r2SCAN+D3 run on CA2 (space group C2/c, monoclinic) finished: a-axis length = 12.812 Å, unit-cell edge length b = 8.848 Å, unit-cell parameter c = 5.434 Å, β angle = 106.48 degrees; vs experimental value: a = 12.894, b = 8.89, c = 5.449 Å (powder, X-ray diffraction, on the paper's own axes)
optB86b-vdW run on argutite (germania) finished: bulk elastic modulus = 222 GPa; vs experimental value: bulk modulus 257.6 GPa (rutile structure, 298 K, adiabatic)
LAK run on Th3P4-type hafnium(IV) nitride finished: shear modulus (isotropic average) = 111 GPa, Young's modulus of a randomly oriented polycrystal = 284 GPa, isotropic Poisson ratio ν = 0.284, elastic stiffness coefficient c11 = 398 GPa, elastic stiffness coefficient c12 = 130 GPa, elastic stiffness coefficient c13 = 130 GPa
PBE0 run on orthorhombic bismuth tantalate finished: a-axis length = 5.658 Å, unit-cell edge length b = 11.808 Å, unit-cell parameter c = 4.987 Å; vs experimental value: a = 5.638, b = 11.773, c = 4.961 Å (diffraction, on the paper's own axes)
BEEF-vdW run on orthorhombic Sb2Se3 (space group Pnma) finished: computed bandgap = 0.92 eV; vs experimental value: band gap 1.2 eV (300 K)
optB86b-vdW run on red bronze KMo3O9 finished: enthalpy of formation = -2.15 eV per atom
r2SCANh run on β-manganese(II) sulfide finished: spin contribution to the Mn magnetic moment = 4.25 μB; vs experimental value: ordered moment 5 μB (β, for Mn, 4.7 K)
vdW-DF2 run on cubic BTO (space group Pm-3m, cubic) finished: bulk elastic modulus = 151 GPa; vs experimental value: bulk modulus 200 GPa (cubic perovskite)